Simulation summary

| Compound | Space group | Case | expt. | Theory | Remark | Result |
|---|---|---|---|---|---|---|
| LaRu2AlO6 | Pmn21 | - | - | r2SCAN | - | cell length a 7.643 Å; b-axis length 5.542 Å; unit-cell parameter c 5.186 Å; crystal density 7.015 g/cm3; ⟨dNN⟩ 1.980 Å; shortest interatomic distance 1.876 Å |
| Ba2Pd4SbS7 | P1 | middle pair | - | optB86b-vdW | doubtful: it includes the strain energy of another functional's geometry | E(pair) − E(isolated defects) -0.726 eV |
| Y4BiAsTe2 | P2/m | neutral Bi vacancy defect, 32-atom cell | - | r2SCAN | - | density of states within about 0.4 eV of the Fermi energy 0.448 states/eV per atom |
| Ca3InGa | - | (001) slab, about 8 Å thick ({110} on the underlying tetragonal axes), with Y for the outermost Ca | - | HISS | doubtful | density of states within about 0.2 eV of the Fermi energy 0.742 states/eV per atom |
| K2NaCdF6 | I4/m | neutral F vacancy defect (2-fold site), 30-atom cell, from the pure elements | - | PBEsol | - | E_f 0.79 eV |
| YbIr | - | (110) film, about 12 Å thick | - | r2SCAN | - | work function 3.63 eV |
| (11-20) BaMgBiH surface | P3m1 | 12.0 Å film | - | PBEsol | - | E_surf 0.64 J/m^2 |
| CsRbGeCl3Br | Amm2 | - | - | HSE06 | - | atomic volume 34.8 Å³/atom |
| (100) MoCo2Pt surface | I-4m2 | 7.3 Å film | - | r2SCAN | - | E_surf 2.73 J/m^2 |
| Sc2S3 | R-3 | neutral Sc interstitial, 30-atom cell | undoped Sc2S3 (Fddd): band gap = 2.53 eV (powder, diffuse reflection spectroscopy) | AM05 | - | computed largest gap near EF 0.980 eV; computed HOMO-LUMO energy gap ΔEHL 0.000 eV |
| (010) MnBSi surface | P21/m | 5.7 Å film | - | mBEEF | doubtful | computed VBM–CBM gap 0.00 eV |
| InGa5Te3Se3 | - | neutral Se-on-Te antisite (site 1 of 3) in a sheet, 36-atom cell, from the pure elements | - | r2SCAN+D3(BJ)-ATM | - | E_f -0.52 eV |
| BaSrCaTaO6 | Cm | - | - | OFR2 | doubtful: it includes the strain energy of another functional's geometry | E_f -2.90 eV/atom |
| SnHfSi2O7 | C2 | - | - | SevenNet-l3i5 (machine-learned potential) | - | E_f -2.68 eV/atom |
| SrYAuSe3 | Cmcm | - | - | HSE06 | - | computed largest gap near EF 2.010 eV; computed HOMO-LUMO energy gap ΔEHL 2.010 eV |
| TaW2Mo4 | I4mm | - | - | EAM (force field) | without LO-TO splitting | highest-frequency Γ mode without LO–TO splitting 235 cm⁻¹ |
| (100) Mg4CuIn surface | C2/c | 7.6 Å film | - | PBEsol | - | density of states within about 0.2 eV of the Fermi energy 0.532 states/eV per atom |
| Sc9NbGe6 | P1 | middle pair | - | PET-MAD-S 1.6 (machine-learned potential) | - | E(pair) − E(isolated defects) 0.166 eV |
| TiSnPtS6 | R3 | ultrathin sheet, 4 layers | - | r2SCAN+D3(BJ) | doubtful: the cells may differ in a second way, such as a distortion that only some of them made, so their differences needn't come from the stated change | EA 5.71 eV |
| KMgAgS2 | P2/c | neutral S antisite on the Ag site, 40-atom cell, from the pure elements | - | PBEsol | - | E_f 1.11 eV |
| CsKC2 | Pnma | - | - | HISS | - | computed VBM–CBM gap 5.35 eV |
| TiNbZnSn | Pmmm | neutral Nb vacancy, 32-atom cell, from the pure elements | - | r2SCAN+SOC | - | E_f 0.84 eV |
| Sr2RuNbO6 | Fm-3m | Pd substituting for Ru, 1 in 4 | - | mBEEF | doubtful: a missing or small moment may come from starting with too little spin, or none | spin polarisation near the Fermi level -62.23 %; M_tot per cell 2.864 μB; largest single-site spin moment (m_max) 0.776 μB |
| (10-11) Rh2AgSn4 surface | R-3m | 3.6 Å film | - | r2SCAN | - | work function 4.33 eV |